Within PET-MAD-S 1.6 (machine-learned potential), InAuSb2 (space group R3m, no. 160) is found to have a bulk modulus of 52 GPa.

Co2Pt2GeSi3 (space group Pm, no. 6) was studied in MACE-MPA-0 (machine-learned potential), where its bulk modulus equals 180 GPa.

cubic caesium lead bromide was studied in GGA-PBE, where its bulk modulus equals 19 GPa. Experimentally, CsPbBr3 (orthorhombic perovskite, Pnma) has a bulk modulus of 17.5 GPa (300 K, high-pressure synchrotron powder XRD).

GaInSb2 (space group C2/m, no. 12) was studied in SevenNet-0 (machine-learned potential), where its bulk modulus equals 39 GPa.

Y3Sc4N7 (space group C2/m, no. 12) was studied in PET-OMat-S+D3(BJ) (machine-learned potential), where its bulk modulus equals 179 GPa.

Within PET-OMat-S (machine-learned potential), hexagonal-diamond Ge (space group P63/mmc) is found to have a bulk modulus of 52 GPa. When Ge (Fd-3m) is measured, the bulk modulus is 75.8 GPa.

MnAl3 (space group Pm-3m) was studied in PET-OMat-S (machine-learned potential), where its bulk modulus equals 106 GPa.

Within PET-MAD-S 1.6 (machine-learned potential), YInN2 (space group R-3m) is found to have a bulk modulus of 186 GPa.